{"formula": "Cl2 Mn1", "sg": "#12", "xc": "hybrid DFT (HSE06)", "computed electronic band gap [eV]": 4.90}
{"formula": "Se", "sg": "#152", "case": "+1.2% biaxial strain in the (0001) plane", "experiment": "unstrained Se (grey (trigonal), P3121): band gap 1.8 eV", "xc": "HSE06@PBE", "computed electronic band gap [eV]": 1.10}
{"formula": "Ge1 Hf1 O8 Si2", "sg": "#119", "case": "-3% biaxial strain in the (001) plane", "xc": "PBE0", "computed electronic band gap [eV]": 4.39}
{"formula": "ordered Ge₀.₇₅Si₀.₂₅", "sg": "#156", "xc": "DFT (r2SCAN)", "computed electronic band gap [eV]": 0.48}
{"formula": "Zn2SSe", "sg": "Ima2", "xc": "HSE06@PBE", "computed electronic band gap [eV]": 2.68}
{"formula": "sphalerite (ZnS)", "experiment": "band gap 3.7 eV (zincblende, 300 K)", "xc": "hybrid DFT (HSE06)", "computed electronic band gap [eV]": 3.47}
{"formula": "Fe1 O6 Ru1 Sb2", "sg": "#146", "xc": "hybrid DFT (HSE06)", "remark": "doubtful", "computed electronic band gap [eV]": 0.00}
{"formula": "löllingite-type RuAs₂", "case": "at 16 GPa", "experiment": "RuAs2 (Pnnm) at ambient pressure: optical gap 0.8 eV (300 K, direct, approximate)", "xc": "HSEsol", "computed electronic band gap [eV]": 1.08}
{"formula": "Pb3Ti2SnO9", "sg": "P4mm", "xc": "hybrid DFT (HSE06)", "computed electronic band gap [eV]": 2.89}
{"formula": "Li2 Nb1 O6 Ta1", "sg": "#5", "case": "-1% biaxial strain in the (100) plane", "xc": "HSE06@PBE", "computed electronic band gap [eV]": 5.62}
{"formula": "cubic HgTe", "sg": "#216", "case": "at 4 GPa", "experiment": "HgTe (F-43m) at ambient pressure: band gap 0 eV (a semimetal, at an unstated temperature)", "xc": "PBE+D3", "computed electronic band gap [eV]": 0.00}
{"formula": "Ag3 Se2", "sg": "#113", "xc": "DFT-PBEsol", "computed electronic band gap [eV]": 0.00}
{"formula": "Y2Si2O7", "sg": "P21/m", "xc": "hybrid DFT (HSE06)", "computed electronic band gap [eV]": 7.07}
{"formula": "Ca2 F6 Mg2 O1", "sg": "#59", "case": "-2% biaxial strain in the (001) plane", "xc": "HSE06@PBE", "computed electronic band gap [eV]": 6.61}
{"formula": "Ga3AlO6", "sg": "Cm", "experiment": "Al0.5Ga1.5O3 (alloy, monoclinic beta, C2/m): band gap 5.15 eV (film, XPS energy loss onset)", "xc": "GW (G₀W₀@PBEsol)", "computed electronic band gap [eV]": 4.41}
{"formula": "ordered ZrSe₁.₅S₀.₅", "case": "atomically thin sheet, on the lattice of Pt2Se3S", "xc": "DFT-PBE", "computed electronic band gap [eV]": 0.23}
{"formula": "B2 FeAl", "experiment": "band gap 0 eV (metallic, no gap)", "xc": "DFT (LDA)", "computed electronic band gap [eV]": 0.00}
{"formula": "ordered Ga₀.₅Al₁.₅O₃", "sg": "#155", "experiment": "Ga0.5Al1.5O3 (alloy, R-3c): band gap 7.88 eV (film, XPS energy-loss onset)", "xc": "HSE06@PBE", "computed electronic band gap [eV]": 6.29}
{"formula": "ordered Ge₀.₆₂₅Si₀.₃₇₅", "sg": "#156", "case": "at 2 GPa", "xc": "GW (G₀W₀@PBEsol)", "computed electronic band gap [eV]": 0.82}
{"formula": "ordered Cd₀.₇₅Zn₀.₂₅S", "sg": "#156", "case": "on the lattice of Cd3ZnSe4", "xc": "HSE06@PBE", "computed electronic band gap [eV]": 1.69}
{"formula": "Hf2 O8 Sn1 Zr1", "sg": "#38", "xc": "DFT-PBE", "computed electronic band gap [eV]": 2.96}
{"formula": "ordered WSe₀.₂₅Te₁.₇₅", "sg": "#156", "case": "-3% uniaxial strain along [1-100]", "xc": "HSE06@PBE", "computed electronic band gap [eV]": 0.94}
{"formula": "ordered Sn₀.₂₅Ge₀.₇₅Te", "sg": "#12", "case": "+1.6% uniaxial strain along [001]", "xc": "DFT-PBE", "computed electronic band gap [eV]": 0.00}
{"formula": "zircon-type YAsO₄", "case": "+0.8% uniaxial strain along [100]", "xc": "DFT (LDA)", "computed electronic band gap [eV]": 3.54}
{"formula": "Ge2 Hf1 Si2 Ti1", "sg": "#5", "xc": "DFT (LDA)", "computed electronic band gap [eV]": 0.00}
{"formula": "S1 Se1 Sn1", "case": "atomically thin sheet, +3% biaxial strain in its plane", "xc": "DFT-PBE", "computed electronic band gap [eV]": 1.11}
{"formula": "Pb1 Se1 Sn1 Te1", "sg": "#123", "case": "+1.5% uniaxial strain along [100]", "xc": "DFT (r2SCAN)", "computed electronic band gap [eV]": 0.00}
{"formula": "Ag1 I3 Na2", "sg": "#164", "case": "+1.6% biaxial strain in the (0001) plane", "xc": "GW (G₀W₀@LDA)", "computed electronic band gap [eV]": 3.84}
{"formula": "As1 Si1 Sr1", "sg": "#146", "xc": "DFT (r2SCAN)", "computed electronic band gap [eV]": 0.00}
{"formula": "Al1 In1 N3 Sc1", "sg": "#8", "case": "-3.6% biaxial strain in the (001) plane", "xc": "DFT-PBE", "computed electronic band gap [eV]": 1.73}
{"formula": "InAlSe3", "sg": "Cm", "xc": "PBE+D3(BJ)", "computed electronic band gap [eV]": 0.44}
{"formula": "ordered WSe₀.₅Te₁.₅", "sg": "#156", "case": "+2.4% biaxial strain in the (0001) plane", "xc": "HSEsol", "computed electronic band gap [eV]": 0.73}